First-principles data

r2SCAN+D3(BJ) gives C6H4N2Se [P2_1/c] (pressurized to 6 GPa) a lattice parameter a of 7.200 Å, a unit-cell edge length b of 6.757 Å, a c-axis lattice parameter of 10.67 Å, a theoretical density of 2.474 g/cm³, a mean nearest-neighbor separation of 1.191 Å and a smallest first-neighbour distance of carbon of 1.075 Å.

hybrid DFT (HSE06) predicts that Zn3HgS3Se [Amm2] has a formation energy per atom of -0.7 eV/atom.

PBEsol+SOC predicts that LaIr2Zn2 [I4/mmm] has a DOS near EF (about ±0.2 eV) of 0.498 states/eV per atom.

AM05 predicts that Cd2ZnSSe2 [Cmc2_1] (remark: doubtful: it includes the strain energy of another functional's geometry) has a formation energy per atom of -0.6 eV/atom.

DFT (PBEsol) predicts that K2MnBr4 [I4/mmm] (remark: not the ground state) has a ΘD (elastic) of 163.1 K.

GFN1-xTB (tight binding) gives NiAs-type aluminium arsenide (remark: doubtful: it relaxed to a cell whose proportions differ from the given one's by over 8%) an isotropic shear modulus μ (Hill approximation) of 22.54 GPa, a polycrystalline Young's modulus (Hill) of 62.16 GPa, an elastic stiffness coefficient c11 of 103.5 GPa, an elastic stiffness coefficient c12 of 82.91 GPa, an elastic stiffness coefficient c13 of 57.87 GPa and an elastic stiffness coefficient c33 of 169.8 GPa. In the lab, AlAs (F-43m) shows a shear modulus of 42.4 GPa and a Young's modulus of 116 GPa.

DFT (PBEsol) gives ScTi2Mn3 [P4/mmm] a theoretical density of 6.137 g/cm³, a mean nearest-neighbor separation of 2.566 Å, a lattice parameter a of 3.009 Å, a c-axis lattice parameter of 9.127 Å and an avg. 1NN shell distance (Mn site) of 2.756 Å.

DFT (PBEsol) predicts that KAgO2 [Cmcm] has a formation energy per atom of -0.8 eV/atom.

DFT (r2SCAN) predicts that Sc4BiS3 [Pmmm] has an atomic volume of 20 Å³/atom.

PET-OMAD-S+D3(BJ) (machine-learned potential) gives C6H6BrN [P2_1/m] an atomic volume of 11 Å³/atom. Experiment gives it a volume of 11.43 Å³/atom (120 K, diffraction).

DFT (r2SCAN) predicts that Ti4Ga2GeC [P-3m1] has an atomic volume of 15 Å³/atom.

DFT (r2SCAN) gives La2AsPO8 [I-4] (uniaxial [100] strain of +1%) an energy relative to the unstrained structure of 0.449 meV atom⁻¹ and a uniaxial tensile stress (negative in compression) of 1.016 GPa.